[MACE-MPA-0 (machine-learned potential)] Zn4Sn2SiGeO12 in #146: cell volume per atom = 10.5 Å³ per atom
[GGA-PBE] Y2GeSiO7 in #8, -1.5% biaxial strain in the (010) plane: cell volume per atom = 13.7 Å³ per atom
[optB88-vdW] Ge2Ga2S5 in #164: cell volume per atom = 20.0 Å³ per atom
[GGA-PBEsol] alpha-germanium: cell volume per atom = 23.0 Å³ per atom; vs experiment: volume = 22.63 Å³/atom (298 K, diffraction)
[PBE+D3(BJ)] MoReS4 in #187: cell volume per atom = 16.9 Å³ per atom
[PET-OMat-S (machine-learned potential)] MnGaSe2Br in #10 (remark: not the ground state): cell volume per atom = 25.6 Å³ per atom
[PBE+D3(BJ)] ZnSnO3 (zinc metastannate) in #155, at 5 GPa: cell volume per atom = 11.5 Å³ per atom
[r²SCAN] Zr2Nb2MoC5 in #166: cell volume per atom = 11.7 Å³ per atom
[GGA-PBE] Er4Ni2C5 in #25: cell volume per atom = 13.8 Å³ per atom
[optB88-vdW] 2H-tungsten diselenide, +2.4% biaxial strain in the (0001) plane: cell volume per atom = 22.2 Å³ per atom; vs experiment: unstrained WSe2 (P63/mmc): volume = 20.26 Å³/atom (diffraction)
[SevenNet-l3i5 (machine-learned potential)] Sr4BiNbO8 in C2/m: cell volume per atom = 16.8 Å³ per atom
[LDA] SnGe3Se4 in Pm, +0.75% uniaxial strain along [010]: cell volume per atom = 22.4 Å³ per atom
[GGA-PBEsol] W4TiN5 in #87, at 3 GPa: cell volume per atom = 10.0 Å³ per atom
[PET-OMat-S (machine-learned potential)] cubic perovskite CaSnO3 in Pm-3m: cell volume per atom = 13.5 Å³ per atom; vs experiment: volume = 10.97 Å³/atom (diffraction)
[SevenNet-0 (machine-learned potential)] ThZr2O6 in #162: cell volume per atom = 14.6 Å³ per atom
[GGA-PBEsol] Zn3Cu3Si2 in #47, at 8 GPa: cell volume per atom = 12.1 Å³ per atom
[GGA-PBEsol] Cd2In3AlO8 in R-3m: cell volume per atom = 13.0 Å³ per atom
[PET-MAD-S 1.6 (machine-learned potential)] Cd5HgTe6 in #12, at 2 GPa: cell volume per atom = 27.7 Å³ per atom
[GGA-PBEsol] MnFeNi6 in #123, -0.5% biaxial strain in the (001) plane: cell volume per atom = 10.7 Å³ per atom
[PET-OMat-S (machine-learned potential)] ScHf2TaO8 in #82, +1% biaxial strain in the (001) plane: cell volume per atom = 11.3 Å³ per atom
[PET-OMat-S+D3(BJ) (machine-learned potential)] Mg2AsCl in #160: cell volume per atom = 25.4 Å³ per atom
[GGA-PBEsol] Ba2ZrTiO6 in #123, -0.8% uniaxial strain along [110]: cell volume per atom = 13.6 Å³ per atom
[GGA-PBE] SrSi2 (strontium disilicide) in #164: cell volume per atom = 23.7 Å³ per atom; vs experiment: SrSi2 (P4332): volume = 23.04 Å³/atom (diffraction)
[PET-OMAD-S (machine-learned potential)] BaAg2As2 in #139: cell volume per atom = 22.7 Å³ per atom; vs experiment: volume = 23.02 Å³/atom (295 K, diffraction)